DFT results

According to PBE0, LaAgOS [No. 129] has a computed lowest direct band-gap energy E_dir of 3.116 eV. According to HSE, SrTeF6 [C2/m] has a computed lowest direct band-gap energy E_dir of 5.681 eV, a GH of 15.63 GPa, a Young's modulus (Voigt–Reuss–Hill average) of 39.25 GPa, a ν_VRH of 0.256, an aggregate compressional wave velocity VP of 3.972 km/s and an isotropic aggregate VS of 2.276 km/s. At the HSE level, CuAl2Se3I [No. 8] shows a computed lowest direct band-gap energy E_dir of 2.419 eV. According to LDA, TiSe2I2 [No. 12] has a computed lowest direct band-gap energy E_dir of 0.662 eV. At the HSE level, CaGeP2 [I-42d] shows a computed lowest direct band-gap energy E_dir of 2.346 eV. At the MN12-L level, ordered ZnS0.5Te0.5 [No. 115] (+1.6% [001] uniaxial strain) shows a computed lowest direct band-gap energy E_dir of 1.163 eV. At the optB88-vdW level, Ge7STe6 [No. 166] (cell parameters taken from Sn7STe6) shows a computed lowest direct band-gap energy E_dir of 0.751 eV. According to HSE, tetragonal BaPbO3 [No. 140] (ε_biax = +2% in the (100) plane, all other strains zero) has a computed lowest direct band-gap energy E_dir of 0.309 eV. At the evGW@r2SCAN level, K5PS [No. 123] shows a computed lowest direct band-gap energy E_dir of 1.947 eV. At the HSE level, Sr2CN2F2 [P-3m1] (+1% uniaxial strain along [1-100]) shows a computed lowest direct band-gap energy E_dir of 4.936 eV, an energy relative to the unstrained structure of 0.371 meV atom⁻¹ and a uniaxial stress σ (positive in tension) of 0.703 GPa. At the GGA-PBEsol level, AlBNP [No. 156] (-3% [1-100] uniaxial strain, lateral dimensions fixed) shows a computed lowest direct band-gap energy E_dir of 1.130 eV. At the HSE level, CsSr2F5 [No. 139] shows a computed lowest direct band-gap energy E_dir of 7.923 eV. At the r2SCAN0 level, Sc5AlN6 [No. 10] shows a computed lowest direct band-gap energy E_dir of 2.132 eV. At the HSE06+D3(BJ) level, MgGa2Te4 [No. 166] shows a computed lowest direct band-gap energy E_dir of 0.790 eV, a harmonic average of the effective mass of holes over crystal directions of 0.758 mₑ, a GH of 19.69 GPa, a Young's modulus (Voigt–Reuss–Hill average) of 50.04 GPa, a C11 of 74.85 GPa and a C12 of 30.57 GPa. According to HSE, LiTlInNbTe4 [No. 23] has a computed lowest direct band-gap energy E_dir of 1.587 eV. According to r²SCAN, KCaBN2 [I-4m2] has a computed lowest direct band-gap energy E_dir of 1.622 eV. At the HSE level, BaBi2Te4 [No. 166] shows a computed lowest direct band-gap energy E_dir of 1.002 eV. According to HSE, BiGaO3 [Pcca] (+1.2% uniaxial strain along [001]) has a computed lowest direct band-gap energy E_dir of 3.178 eV. Experimentally, unstrained PbSe (rocksalt, Fm-3m) has a smallest direct gap of 0.29 eV (300 K, direct). According to B3LYP, B1 PbSe (-3.6% [111] uniaxial strain, lateral dimensions fixed) has a computed lowest direct band-gap energy E_dir of 1.334 eV, an energy relative to the unstrained structure of 9.834 meV atom⁻¹ and a uniaxial stress σ (positive in tension) of -2.668 GPa. At the LAK level, Heusler alloy TiRu2Ge shows a computed lowest direct band-gap energy E_dir of 0.569 eV. At the DD-r2SCANH level, Cu2SbAsS8 [No. 5] (cell parameters taken from Cu2SbPS8) shows a computed lowest direct band-gap energy E_dir of 1.898 eV. According to DD-r2SCANH, HfSn3O8 [No. 115] (-1.5% [001] uniaxial strain) has a computed lowest direct band-gap energy E_dir of 5.566 eV. At the DD-RSH-CAM level, ZnSeF [C2] (+0.8% biaxial strain in the (001) plane) shows a computed lowest direct band-gap energy E_dir of 4.025 eV. At the GGA-PBEsol level, InAl2N3 [No. 156] (+1.5% [0001] uniaxial strain) shows a computed lowest direct band-gap energy E_dir of 1.008 eV. According to HSE, Ti4Pt4Ge3Si [Amm2] has a computed lowest direct band-gap energy E_dir of 1.667 eV. At the r2SCAN0 level, LaTeF [No. 129] shows a computed lowest direct band-gap energy E_dir of 2.293 eV. According to HSE, Cs4HgP2 [R-3m] has a computed lowest direct band-gap energy E_dir of 1.645 eV. As measured, SnS2 (P-3m1) has a smallest direct gap of 2.88 eV (optical measurement). At the B1WC level, 2H-SnS2 [No. 164] shows a computed lowest direct band-gap energy E_dir of 2.814 eV. Experiment gives unstrained CdSe (hexagonal, P63mc) a band gap of 1.74 eV. According to PBEsol+D3, hexagonal CdSe (+1.5% [11-20] uniaxial strain) has a computed lowest direct band-gap energy E_dir of 0.448 eV. As measured, Ge0.75Sn0.25S (Pnma) has a smallest direct gap of 1.43 eV (nanostructure, diffuse reflectance). According to mBEEF, SnGe3S4 [Pm] has a computed lowest direct band-gap energy E_dir of 1.505 eV. According to GGA-PBEsol, CaAu2GeS4 [No. 23] (remark: doubtful: it relaxed to a cell whose proportions differ from the given one's by over 8%) has a computed lowest direct band-gap energy E_dir of 1.145 eV. At the DD-r2SCANH level, Cs2HgClBr3 [Immm] shows a computed lowest direct band-gap energy E_dir of 4.347 eV.